First-principles data

Q: What does r²SCAN give for a Fe₂O₆U(112̄0) slab (P3̄1m)?
A: The E_vac − E_VBM is 6.32 eV.

Q: What does r2SCAN+U give for Co₂O₇Pr₂ (Fd3̄m) (remark: 4f moments left out)?
A: The maximum local moment m_max is 1.32 Bohr magnetons, the saturation magnetization is 0.00 T and the magnetic energy difference ΔE = E_other − EFM (lowest-energy other order) is -16 meV per magnetic atom.

Task: estimate the r2SCAN+rVV10 result for S₅Te₃ (P1̄).
Answer: crystal density 3.76 g/cm^3 and cohesive energy Ec 2.79 eV per atom

Q: What does r²SCAN give for H₂Se₃Ti₃ (P6̄2m)?
A: The maximum local moment m_max is 0.38 Bohr magnetons, the saturation magnetization is 0.17 T, the abs((N_↑ − N_↓)/(N_↑ + N_↓)) at EF is 34 % and the magnetic energy difference ΔE = E_other − EFM (lowest-energy other order) is 5 meV per magnetic atom.

Task: estimate the PBEsol+DMFT at 600 K with a fixed double counting result for Na₄Se₈Ti₃Y (R3̄m) (double counting: fixed, bands: pbesol, kelvin: 600).
Answer: smaller of the magnetic-ion shares of the valence and conduction band edge states in DMFT, taken as 0 when no gap exists or a wide band sets it 0.00 %

Task: estimate the r²SCAN result for ZnBe3P2N6 (P1).
Answer: net spin moment 0.00 μB/atom

Task: estimate the r²SCAN result for N₄Sc₂W (P2₁/m).
Answer: E_form -1.35 eV per atom

Task: estimate the r²SCAN result for Ti3MoN5 (P21/m) (no spin).
Answer: V/N 9.9 Å^3/atom

Task: estimate the GGA-PBEsol result for a GeLa₂Ru₃(011̄2) slab (R3̄m).
Answer: γ_surf 1.44 J m⁻²

Task: estimate the r²SCAN result for Cr2TeSe (P-6m2).
Answer: crystal density 6.00 g/cm^3, energy relative to competing phases 62 meV atom⁻¹, cohesive energy Ec 3.44 eV per atom and N(EF) 0.38 per eV per atom

Q: What does r²SCAN give for Ir₂PtRuW (C2/m)?
A: The energy relative to competing phases is 19 meV atom⁻¹ and the N(EF) is 0.61 per eV per atom.

Q: What does HSE06 give for Ge₂InLiP₄ (I4̄)?
A: The calculated Eg is 1.89 eV.

Task: estimate the r2SCAN+U+rVV10 result for BiCo2GaO5 (P-1).
Answer: E_form -1.47 eV per atom

Q: What does r²SCAN give for CoCrP₃PdSr (C2/m)?
A: The crystal density is 5.42 g/cm^3, the energy relative to competing phases is 128 meV atom⁻¹, the cohesive energy Ec is 4.14 eV per atom and the N(EF) is 0.37 per eV per atom.

Q: What does r²SCAN give for HfNbNi₂ (Pm)?
A: The net spin moment is 0.00 μB/atom.

Q: What does r²SCAN give for Ca2Sc2O5 (C2/m)?
A: The net spin moment is 0.00 μB/atom.

Q: What does r²SCAN give for Fe₂Nb₄O₁₃ (C2/m)?
A: The V/N is 13.2 Å^3/atom.

Task: estimate the r²SCAN result for Ca₆HgO₈ (Fm3̄m).
Answer: calculated Eg 0.72 eV

Task: estimate the r2SCAN+U result for LiNbO3-type FeInO₃.
Answer: shear modulus 78 GPa and Young's modulus E 206 GPa

Q: What does r2SCAN+rVV10 give for rhombohedral Al₄C₃ (R3̄m)?
A: The calculated Eg is 1.66 eV.
When Al4C3 (R-3m) is measured, the band gap is 2.3 eV (single crystal, optical absorption).

Q: What does r2SCAN+rVV10 give for IrSiTe (R3̄m) (no spin)?
A: The crystal density is 9.77 g/cm^3, the cohesive energy Ec is 5.43 eV per atom and the N(EF) is 0.49 per eV per atom.

Task: estimate the r2SCAN+rVV10 result for CdHgMg₂Te₄ (R3m).
Answer: shear modulus 13 GPa and Young's modulus E 36 GPa

Q: What does r²SCAN give for CuF₂·2H₂O (Pna2₁)?
A: The crystal density is 3.10 g/cm^3, the energy relative to competing phases is 22 meV atom⁻¹ and the cohesive energy Ec is 3.60 eV per atom.
As measured, CuF2(H2O)2 (monoclinic, C2/m) has a density of 2.934 g/cm³ (298 K).

Task: estimate the r²SCAN result for CuF₆ScSr (P1̄).
Answer: E_form -3.54 eV per atom